Calculated properties

crystal, space group, case, observed, method, remark, result
alpha-Zn₃V₂O₈, -, -, -, DFT-r2SCAN, -, electron polaron level depth (E_CBM − ε_pol) 1.32 eV; electron self-trapping energy 0.53 eV; depth of the small electron polaron state localised on vanadium 1.32 eV
K₂NaInAs₂, Ibam, -, -, r²SCAN+rVV10, -, theoretical band gap 1.18 eV
cubic N2O4, Im-3, (321) surface, -, r²SCAN+rVV10, -, specific surface energy 0.16 J m⁻²
Mg15SnGe8Si8N32, P1, -, -, r²SCANh, -, net spin moment 0.00 μB/atom
Cu2CdSnTe2S2, Fmm2, "neutral S vacancy, S-rich", -, r²SCAN+rVV10, -, energy of formation 1.96 eV
ZnSiF₆, R-3, -, -, r²SCAN+rVV10, -, electron band mass 0.58 m0
BaEu7Er8Te16, R-3m, -, -, r²SCAN+rVV10, 4f moments left out; the magnetic order is undecided, net spin moment 0.21 μB/atom
MgTiO₃ perovskite, Pnma, -, "MgTiO3 (R-3): bulk modulus 161 GPa (single crystal, high-pressure single-crystal X-ray diffraction)", DFT-r2SCAN, -, bulk modulus B 201 GPa
Ga11Si36C36BiN12, Cm, -, -, DFT-HSE06, -, theoretical SOC-corrected band gap 1.71 eV
YGaTeO₆, P-31c, -, -, DFT-HSE06, -, theoretical min. direct gap 5.38 eV; theoretical SOC-corrected band gap 5.33 eV
Sc₁₅Mo₈ReO₄₈, Fmm2, -, -, DFT-r2SCAN, -, volumetric mass density 4.74 g/cm3; formation energy with respect to competing phases 52 meV/atom; cohesive energy (E_coh) 6.44 eV per atom
HfGaGe, Cmcm, (131) surface, -, RPBE, -, carbon adsorption energy calculated with the RPBE functional 2.25 eV